At the r2SCAN level, D019 Fe3Sn [P63/mmc] shows an average DOS within approximately ±0.2 eV of the Fermi level of 0.540 states/eV per atom, a degree of spin polarisation around EF of -32.24 % and a highest spin moment of any atom of 2.747 μB. Experiment gives Fe3Sn (P63/mmc) an ordered moment of 2.27 μB (single crystal, for Fe, 2 K, SQUID saturation magnetisation per Fe).